Calculated properties

1. calcite-type ZnCO3, under an applied pressure of 10 GPa: PBEsol static relative permittivity 9.2 [expt.: ZnCO3 (R-3c) at ambient pressure: static permittivity = 9.58 (powder, coaxial line at 900 MHz)]
2. zinc-blende ZnS (F-43m, #216), -0.5% uniaxial strain parallel to [110]: PBE static relative permittivity 9.3 [expt.: unstrained ZnS (sphalerite, F-43m): static permittivity = 8.3 (at 10^12 Hz)]
3. MgCdTe2 (P3m1, #156): r2SCAN static relative permittivity 8.7
4. CsI (Fm-3m): LDA static relative permittivity 5.1 [expt.: CsI (Pm-3m): static permittivity = 6.31 (298 K, at 1.6 kHz)]
5. rhombohedral KNbO3, under an applied pressure of 2 GPa: PBEsol static relative permittivity 55.3 [expt.: KNbO3 (perovskite, Amm2) at ambient pressure: static permittivity = 700 (298 K)]
6. defect chalcopyrite HgAl2Se4 (I-4), -1.5% biaxial strain in the (110) plane: PBEsol static relative permittivity 11.4
7. CdZn2SSe2 (P3m1, #156), under an applied pressure of 0.5 GPa: PBEsol (remark: doubtful) static relative permittivity 10.1
8. anatase-type ZrO2 (I41/amd, #141), +1.5% uniaxial strain parallel to [001]: PBEsol static relative permittivity 15.3 [expt.: ZrO2 (phase not stated): static permittivity = 25 (gate dielectric)]
9. NaBiS2 (R-3m, #166), under an applied pressure of 3 GPa: PBEsol static relative permittivity 32.4
10. willemite-II Si3N4, under an applied pressure of 3 GPa: PBEsol static relative permittivity 9.5 [expt.: Si3N4 (amorphous) at ambient pressure: static permittivity = 7.5]
11. zinc-blende CdS (F-43m, #216), under an applied pressure of 4 GPa: PBEsol (remark: doubtful) static relative permittivity 9.1 [expt.: CdS (P63mc) at ambient pressure: static permittivity = 9.53 (300 K, for longitudinal acoustic mode)]
12. AlN: PBE static relative permittivity 8.7 [expt.: static permittivity = 8.5 (2H)]
13. Sc2GeSiO7 (Cm, #8): PBEsol static relative permittivity 11.7
14. SnGeO4 (Cmmm, #65), -0.75% uniaxial strain parallel to [010]: PBE (remark: doubtful) static relative permittivity 14.3
15. GaAl2PAs2 (P3m1), at 3 GPa: PBEsol static relative permittivity 11.8
16. NaBiTi2O6 (R3, #146): PBE static relative permittivity 74.4 [expt.: Bi0.5Na0.5TiO3 (alloy, perovskite, rhombohedral, R3c): static permittivity = 705 (ceramic, 298 K, at 100 kHz, 95% dense, LCR meter)]
17. ZnSiN2 (R-3m), -2% biaxial strain in the (0001) plane: PBE static relative permittivity 47.6
18. RbKMg2F6 (Fm-3m, #225): PBE static relative permittivity 7.0
19. TiSiO4 (Cmmm, #65): PBEsol (remark: doubtful) static relative permittivity 102.4 [expt.: Ti0.5Si0.5O2 (alloy): static permittivity = 23 (sol-gel film calcined at 600 C, 0.5 kHz to 13 MHz, approximate)]
20. InAl3As4 (P-43m, #215): PBE (remark: doubtful) static relative permittivity 13.1
21. hexagonal La2O2S (P-3m1), +6.75% shear strain between [11-20] and [1-100]: PBE static relative permittivity 17.7
22. HfO2 (P42/nmc), -3.6% biaxial strain in the (001) plane: PBEsol (remark: doubtful) static relative permittivity 31.2 [expt.: unstrained HfO2 (phase not stated): static permittivity = 24]
23. AlGa2N3 (Imm2, #44), biaxially strained by +1.5% in the (001) plane: PBEsol static relative permittivity 9.9
24. MgBr2 (P42/mnm, #136): r2SCAN static relative permittivity 9.4
25. Na2HCl (R-3m, #166): PBE static relative permittivity 10.1
26. alpha-V2O5 (Pmmn, #59): PBE+D3(BJ) static relative permittivity 18.4 [expt.: static permittivity = 13.84]
27. ScAlN2 (R3m): PBE static relative permittivity 11.4
28. Sr2NCl (R-3m, #166), biaxially strained by -2% in the (0001) plane: PBEsol static relative permittivity 14.7
29. In3ScN4 (P-43m, #215): PBE (remark: doubtful) static relative permittivity 13.3
30. body-centered tetragonal ZnO, biaxially strained by +1% in the (001) plane: PBEsol (remark: doubtful) static relative permittivity 10.2 [expt.: unstrained ZnO (P63mc): static permittivity = 8.5 (300 K)]
31. Y2InN3 (P-3m1, #164), under an applied pressure of 5 GPa: PBE+D3(BJ)-ATM static relative permittivity 38.7
32. YIn4N5 (I4/m, #87): PBEsol (remark: doubtful) static relative permittivity 41.4